Q: What does DFT-PBEsol give for orthorhombic Hf4 N3 O1 in Cmmm (remark: without LO-TO splitting)?
A: The ω<sub>max</sub>(Γ) is 633 cm⁻¹.

Q: What does DFT-HSE06 give for cubic Au6 B1 Sn2 in Fm-3m (remark: without LO-TO splitting)?
A: The ω<sub>max</sub>(Γ) is 412 cm⁻¹.

Task: estimate the DFT-r2SCAN result for Sn3GeO8 in P-4m2 (+1% biaxial strain in the (110) plane) (remark: without LO-TO splitting).
Answer: ω<sub>max</sub>(Γ) 787 cm⁻¹

Q: What does DFT-PBEsol give for cubic As1 Na1 Sr1 in F-43m (remark: without LO-TO splitting)?
A: The ω<sub>max</sub>(Γ) is 161 cm⁻¹.

Task: estimate the DFT-PBEsol result for tetragonal As2 Hf1 Ru2 in I4/mmm (remark: without LO-TO splitting).
Answer: ω<sub>max</sub>(Γ) 354 cm⁻¹

Task: estimate the DFT-r2SCAN result for Rb2PdAsP in P21/m (+2.4% biaxial strain in the (001) plane, other dimensions held) (remark: without LO-TO splitting).
Answer: ω<sub>max</sub>(Γ) 402 cm⁻¹

Q: What does BEEF-vdW give for BaSrWMoO8 in I-4 (remark: without LO-TO splitting)?
A: The ω<sub>max</sub>(Γ) is 900 cm⁻¹.

Task: estimate the HSE06+D3 result for epsilon-InSe (uniaxial [0001] strain of +0.8%) (remark: without LO-TO splitting).
Answer: ω<sub>max</sub>(Γ) 230 cm⁻¹
When unstrained InSe (P-6m2) is measured, the highest zone-centre phonon is 226 cm⁻¹ (Raman scattering).

Task: estimate the SevenNet-0 (machine-learned potential) result for orthorhombic Au1 Cu1 Pd2 V6 in Amm2 (uniaxial [001] strain of -2%) (remark: without LO-TO splitting).
Answer: ω<sub>max</sub>(Γ) 323 cm⁻¹

Q: What does DFT (LDA) give for rhombohedral Mg1 Se4 Tl2 in R-3m (remark: without LO-TO splitting)?
A: The ω<sub>max</sub>(Γ) is 252 cm⁻¹.

Q: What does AM05 give for cubic Bi1 La1 Ni1 in F-43m (remark: without LO-TO splitting)?
A: The ω<sub>max</sub>(Γ) is 143 cm⁻¹.

Q: What does DFT-r2SCAN give for CaGaAlSe2S2 in P21 (+1.6% biaxial strain in the (010) plane) (remark: without LO-TO splitting)?
A: The ω<sub>max</sub>(Γ) is 441 cm⁻¹.

Q: What does PBEsol+D3(BJ)-ATM give for cubic Cs2 H6 In1 Na1 in Fm-3m (under an applied pressure of 1.5 GPa) (remark: without LO-TO splitting)?
A: The ω<sub>max</sub>(Γ) is 1419 cm⁻¹.

Q: What does MACE-MPA-0 (machine-learned potential) give for orthorhombic Al2 S3 in Pbcn (remark: without LO-TO splitting)?
A: The ω<sub>max</sub>(Γ) is 403 cm⁻¹.

Q: What does DFT-PBEsol give for Si3N in P6322 (remark: without LO-TO splitting)?
A: The ω<sub>max</sub>(Γ) is 379 cm⁻¹.

Task: estimate the PET-OMat-S (machine-learned potential) result for tetragonal C1 N2 Nb2 Ti1 in I4/mmm (remark: without LO-TO splitting).
Answer: ω<sub>max</sub>(Γ) 732 cm⁻¹